Simulation summary

* Pt1 Se4 Sn1, two-dimensional structure: HSE06 (remark: doubtful: this k-mesh is coarse for a metal) ionization potential 6.09 eV
* alpha-MgH2 (P42/mnm), (001) surface, 4.5 Å film: r²SCAN+D4 electron affinity 1.58 eV
* Sb (Im-3m): PET-OMat-S (machine-learned potential) volume 27.3 Å³ per atom [experimental value: Sb (R-3m): volume = 29.96 Å³/atom (4 K, diffraction)]
* Au1 Pt1 (P4/mmm): PBE bulk modulus 190 GPa
* hcp Zr, neutral N at an interstitial site, 36-atom simulation cell, with respect to the elemental phases: LAK (remark: doubtful: it includes the strain energy of another functional's geometry) formation energy -3.93 eV
* As1 Ga1 In1 Sb1 (R3m): WC theoretical band gap 0.00 eV
* Ge1 N4 Si2 (Pm), neutral N vacancy (site 3 of 8), periodic cell with 28 atoms: PBE (remark: doubtful) net spin moment of the cell 0.498 μB, largest spin moment on one atom 0.074 μB
* Si1 Ti1(010) (Cmmm), 4.2 Å thick layer: PBE mean distance to the nearest neighbour 2.624 Å, distance between the film's outermost nuclei 2.099 Å, shortest distance between two atoms 2.612 Å
* spinel MgIn2S4: PBE formation energy -0.83 eV per atom
* Ga1 Nb1 O4(100) (C2/m), 17.9 Å thick layer: LDA electron affinity 4.72 eV
* TiPtSi2 (Pmn21), (100) surface, 6.0 Å film: PBEsol surface energy 1.33 J/m²
* Al5 Cd2(100) (I4/mmm), 7.4 Å thick layer: PBEsol (remark: doubtful) density of states within about 0.2 eV of the Fermi level 0.490 states/eV per atom
* Hf2 O8 Ti1 Zr1 (I-4), neutral Hf on the Ti site, 48-atom simulation cell, with respect to the elemental phases: rSCAN (remark: doubtful: it includes the strain energy of another functional's geometry) formation energy -1.34 eV
* CsRbGe2Cl6 (Pm): PET-OMat-S (machine-learned potential) bulk modulus 6 GPa
* Mg2 O3 Zn1(10-10) (P-3m1), 10.4 Å thick layer: TPSS electron affinity 3.69 eV
* O2 Si1(110) (C222_1), 4.4 Å thick layer: HSE06@PBE ionization potential 9.73 eV [experimental value: O2 Si1 (amorphous): ionisation energy = 9.4 eV]